DFT results

Ga$_4$HgS$_8$Zn (space group C2); GGA-PBE; calculated band gap: 1.6 eV
CdO (space group F-43m); PET-OMat-S (machine-learned potential); bulk modulus: 92 GPa; vs observed: CdO (Fm-3m): bulk modulus 150 GPa (powder, high-pressure X-ray diffraction)
Al$_2$CSbTl (space group P4mm); rev-vdW-DF2; density: 5.771 g/cm³; mean distance to the nearest neighbour: 2.300 Å; lattice constant a: 3.774 Å; lattice constant c: 7.921 Å; mean distance from the Sb site to its 4 nearest neighbours: 2.798 Å
As$_2$S$_3$Y$_4$ (space group P-6m2); GGA-PBEsol; formation energy: -1.7 eV per atom
AlGaO$_3$ (space group R3c); GGA-PBE; lattice constant a: 4.934 Å; lattice constant c: 13.34 Å; density: 5.128 g/cm³; mean distance to the nearest neighbour: 1.900 Å
O$_6$PbSrTiZr (space group P4mm); GGA-PBEsol; lattice constant a: 3.988 Å; lattice constant c: 8.291 Å; density: 6.674 g/cm³; mean distance to the nearest neighbour: 2.082 Å; shortest distance from Ti to its first shell of neighbours: 1.783 Å; longest distance from Ti to its first shell of neighbours: 2.124 Å
CdGe$_4$S$_5$ (space group I4/mmm); PET-OMat-S (machine-learned potential); volume: 20 Å³ per atom
ZrTi2VC4 (space group Pmmm); GFN1-xTB (tight binding); volume: 10 Å³ per atom
Cd$_4$Mn$_2$Se$_3$Te$_3$ (space group Pm), -3.6% (001) biaxial strain, out-of-plane dimension fixed; PET-OMat-S+D3(BJ) (machine-learned potential); energy relative to the unstrained cell: 26.48 meV/atom; mean in-plane stress, positive in tension: -4.056 GPa
CaHfLa$_2$Zn$_4$ (space group R-3m); SCAN; calculated band gap: 0.0 eV
HfSn2GeO8 (space group Cm); AM05; calculated smallest direct gap: 1.915 eV
La2ZnTiO6 (space group Fm-3m); SevenNet-l3i5 (machine-learned potential); volume: 12 Å³ per atom; vs observed: La2ZnTiO6 (P21/c): volume 12.33 Å³/atom (diffraction)